Simulation summary

| formula | symmetry | case | theory | remark | result | expt. |
|---|---|---|---|---|---|---|
| Cu2CrS4 | I-42m, #121 | at 2 GPa | LDA | - | lowest optical phonon at the zone centre (negative if imaginary) 91.44 cm⁻¹ | - |
| TiIrGe | P6_3/mmc, #194 | - | r2SCAN | - | Drude plasma energy (mean over directions) 6.043 eV; Drude plasma energy (in the basal plane) 4.346 eV; Drude plasma energy (along c) 8.472 eV; resistivity times mean free path, ρλ (mean over directions) 8.736 10⁻¹⁶ Ω m²; resistivity times mean free path, ρλ (in the basal plane) 17.32 10⁻¹⁶ Ω m²; resistivity times mean free path, ρλ (along c) 4.387 10⁻¹⁶ Ω m² | - |
| VRuCoSi3 | R3m, #160 | - | r²SCAN+rVV10 | - | density of states within about 0.2 eV of the Fermi level 0.596 states/eV per atom | - |
| TiAgZnAl | Pmmm, #47 | - | r2SCAN | - | volume 15.8 Å³ per atom | - |
| Cd4SSe3 | R3m | +2% biaxial strain in the (0001) plane, other dimensions held | r²SCAN+D3(BJ) | - | energy relative to the unstrained cell 8.313 meV/atom; mean in-plane stress, positive in tension 2.327 GPa | - |
| Sn5GeSi3C3 | P31m | - | optPBE-vdW | - | density of states within about 0.4 eV of the Fermi level 0.249 states/eV per atom; energy of mixing from Ge2SiC and Sn2SiC in the P3m1 structure 57.21 meV/atom | - |
| K2CaH3F | Immm | -0.5% biaxial strain in the (001) plane | HSE06 | - | lattice constant a 4.385 Å; lattice constant b 4.402 Å; lattice constant c 14.12 Å; density 1.710 g/cm³; mean distance to the nearest neighbour 2.361 Å; shortest distance from H to its first shell of neighbours 2.193 Å | - |
| CaZrGeO5 | C2/c, #15 | +1.6% biaxial strain in the (001) plane, other dimensions held | r2SCAN | - | mean distance to the nearest neighbour 1.891 Å; shortest distance from Ge to its first shell of neighbours 1.759 Å; longest distance from Ge to its first shell of neighbours 1.767 Å | - |
| Mg4CdO5 | I4/m, #87 | - | PET-MAD-S 1.6 (machine-learned potential) | without LO-TO splitting | highest zone-center phonon 585 cm⁻¹ | - |
| mercury oxide | R3m, #160 | - | HSE06 | - | volume 17.5 Å³ per atom | HgO (Imm2): volume 16.13 Å³/atom (diffraction) |
| Ba2CaPbSe4 | P2/m | on the lattice of Ba2CaPbTe4 | r²SCAN+rVV10 | - | computed smallest direct gap 2.501 eV | - |
| BeCN2 | I-42d, #122 | - | PBEsol | - | volume 9.3 Å³ per atom | - |
| Cd3BiClI2 | Pm, #6 | - | HSE06 | - | lowest optical phonon at the zone centre (negative if imaginary) 13.69 cm⁻¹ | - |
| RbKCd2As2 | P-3m1, #164 | - | r2SCAN | - | density 4.453 g/cm³; mean distance to the nearest neighbour 2.980 Å; lattice constant a 4.551 Å; lattice constant c 10.38 Å; mean distance from the As site to its 3 nearest neighbours 2.628 Å | - |
| Ac2Lu2Te3S3 | Cm, #8 | - | PBEsol | - | formation energy -1.79 eV per atom | - |
| AgMn2InTe4 | I-42m, #121 | - | HSE06 | - | lattice constant a 6.467 Å; lattice constant c 12.72 Å; density 5.260 g/cm³; mean distance to the nearest neighbour 2.773 Å; shortest distance from In to its first shell of neighbours 2.805 Å; longest distance from In to its first shell of neighbours 2.805 Å | - |
| Pb2MnTeO6 | Fm-3m, #225 | - | HSE06 | not the ground state | formation energy -1.23 eV per atom | - |
| Fr6H2BrCl3 | Cm | +3% biaxial strain in the (100) plane, other dimensions held | PBEsol | without LO-TO splitting | highest zone-center phonon 501 cm⁻¹ | - |
| Mg2Hf2GeO8 | C2, #5 | - | PBEsol | - | shear modulus (Hill average) 42.76 GPa; Young's modulus (Hill average) 115.7 GPa; Poisson's ratio (Hill average) 0.352; longitudinal speed of sound in a polycrystal 5.362 km/s; transverse speed of sound in a polycrystal 2.560 km/s | - |
| KRbLaYTe4 | P2/m, #10 | +0.8% biaxial strain in the (001) plane | PBEsol | without LO-TO splitting | highest zone-center phonon 161 cm⁻¹ | - |
| BaAsF | Cmcm, #63 | +2% biaxial strain in the (001) plane, other dimensions held | SG4 | - | energy relative to the unstrained cell 5.368 meV/atom; mean in-plane stress, positive in tension 2.019 GPa | - |
| LaAsS2 | Cm, #8 | - | PBEsol | without LO-TO splitting | highest zone-center phonon 349 cm⁻¹ | - |
| Zr2N2Se | P6_3/mmc, #194 | +1% biaxial strain in the (0001) plane, other dimensions held | HISS | - | computed band gap 1.56 eV | - |
| BaCu2O2 | I4_1/amd, #141 | at 9 GPa | PBEsol | without LO-TO splitting | highest zone-center phonon 641 cm⁻¹ | - |
| wurtzite cadmium(II) sulfide | - | - | r2SCAN | - | volume 25.5 Å³ per atom | volume 25.12 Å³/atom (diffraction) |
| hcp elemental silver | - | - | WC | - | density of states within about 0.4 eV of the Fermi level 0.288 states/eV per atom | - |
| InCl2Br | C2/m, #12 | - | LDA | - | lowest optical phonon at the zone centre (negative if imaginary) 53.47 cm⁻¹ | - |
| WMo2Si6 | C222, #21 | - | LDA | - | computed band gap 0.00 eV | - |
| ZrTiGe2O8 | Immm, #71 | - | HSE06 | - | volume 10.4 Å³ per atom | - |
| Fe7NiN2 | I4/mmm, #139 | - | PBEsol | without LO-TO splitting | highest zone-center phonon 698 cm⁻¹ | - |
| YAlB | Cmcm, #63 | - | HSE06 | - | formation energy -0.28 eV per atom | - |
| TiWS2Te2 | P-6m2, #187 | - | r²SCAN+rVV10 | - | formation energy -0.75 eV per atom | - |